| crystal | symmetry | system | theory | remark | result | observed |
|---|---|---|---|---|---|---|
| Ba2PdAu3Zn4 | #115 | neutral Au monovacancy (VAu) (5-fold site), simulation box of 30 atoms | HSE06 | - | density of states within about 0.4 eV of the Fermi energy 0.372 states/eV per atom | - |
| Mg3Pd3Ga2 | #63 | - | MACE-MPA-0 (machine-learned potential) | - | Voigt–Reuss–Hill shear modulus 18.46 GPa; aggregate Young's modulus Y (VRH) 51.24 GPa; Poisson's ratio (Voigt–Reuss–Hill average) 0.388; aggregate compressional wave velocity VP 4.003 km s⁻¹; aggregate shear-wave velocity VS 1.711 km s⁻¹; ΘD (elastic) 221.8 K | - |
| (11-20)-oriented GaAlBi2 surface | #160 | d_slab = 4.5 Å | HISS | - | conduction band minimum below the vacuum level 3.58 eV | - |
| Fe13Co3 | #123 | neutral Fe on the Co site (FeCo) (site 3 of 3), simulation box of 32 atoms | PBEsol+DMFT | - | largest long-lived d-shell local moment in the paramagnetic state 2.104 μB; maximum instantaneous local moment of a d shell 2.509 μB | - |
| K2Pt | #225 | - | PBE0 | - | computed maximum gap around the Fermi energy 2.838 eV; computed E_LUMO − E_HOMO 2.838 eV | - |
| MgHgSn2As4 | I-4 | - | optPBE-vdW | doubtful: the k-points may have missed a band edge, or a crossing of bands | computed E_LUMO − E_HOMO 0.048 eV | - |
| InGa4PSb4 | #160 | neutral P on the Sb site (PSb) (site 3 of 4), simulation box of 30 atoms | r2SCAN | - | density of states within about 0.4 eV of the Fermi energy 0.053 states/eV per atom | - |
| CdI2 | #164 | 2D sheet, 2 layers thick | HSE06+D3 | - | computed direct gap Eg,dir 3.558 eV | CdI2 (P63mc): smallest direct gap = 3.8 eV (at an unstated temperature, by optical reflectivity, on a single crystal) |